Calculated properties

GW (G0W0 from PBE) gives ordered Ge0.5Si0.5S2 [No. 82] a calculated smallest direct gap of 4.020 eV.
Measurements on unstrained SnS2 (P-3m1) find a smallest direct gap of 2.88 eV (optical measurement). HSE06@PBE gives 2H-stannic sulfide [No. 164] (-2.4% biaxial strain in the (0001) plane) a calculated smallest direct gap of 2.704 eV.
LDA predicts that WMoSe2Te2 [Cm] (-1.2% uniaxial strain along [010]) has a calculated smallest direct gap of 0.968 eV.
In the lab, unstrained MgTe (β, wurtzite, P63mc) shows a band gap of 3.49 eV (direct). HSE06 gives wurtzite magnesium telluride [No. 186] (+0.5% biaxial strain in the (0001) plane) a calculated smallest direct gap of 3.076 eV.
PBE gives MgPbZnS3 [No. 44] (at 4 GPa) a calculated smallest direct gap of 1.626 eV.
Experiment gives unstrained AlN (P63mc) a band gap of 6.1 eV (direct). HSE06@PBE gives aluminium nitride (-1.5% uniaxial strain along [11-20]) a calculated smallest direct gap of 5.504 eV.
PBE gives PdZnP4 [No. 7] (-1% uniaxial strain along [001]) a calculated smallest direct gap of 0.831 eV.
RPBE gives ScAlN2 [I41/amd] a calculated smallest direct gap of 1.122 eV.
As measured, SiO2 (P42/mnm) has an optical gap of 8.75 eV (single crystal, 290 K, optical absorption threshold). AM05 predicts that α-cristobalite SiO2 [P43212] has a calculated smallest direct gap of 5.750 eV.
HSE06@PBE gives NaInI2O6 [Pc] (-1.5% biaxial strain in the (001) plane) a calculated smallest direct gap of 1.821 eV.
HSE06@PBE gives AlSbO4 [P3121] (+3% biaxial strain in the (0001) plane, other dimensions held) a calculated smallest direct gap of 4.471 eV.
PBEsol predicts that YScSi2O7 [C2] (+3.6% biaxial strain in the (001) plane) has a calculated smallest direct gap of 4.519 eV.
HSE06 predicts that Sc2Sb2S3Te3 [No. 12] (remark: doubtful: the step to a band edge, which was taken from another method's bands, may not hold here) has a calculated smallest direct gap of 0.970 eV.
In the lab, CsSnCl3 (Pm-3m) shows a band gap of 2.83 eV (cubic perovskite, powder, 300 K, UV-visible diffuse reflectance). PBEsol gives cubic perovskite caesium tin chloride a calculated smallest direct gap of 0.587 eV.
Measurements on unstrained CdSnO3 (Pnma) find a band gap of 3.0 eV (powder). PBE gives cadmium metastannate [No. 8] (-1% biaxial strain in the (100) plane) a calculated smallest direct gap of 0.407 eV.
As measured, unstrained Rh2O3 (III, Pbca) has a band gap of 1.2 eV. PBEsol gives alpha-dirhodium trioxide (+1.6% biaxial strain in the (0001) plane, other dimensions held) a calculated smallest direct gap of 0.673 eV.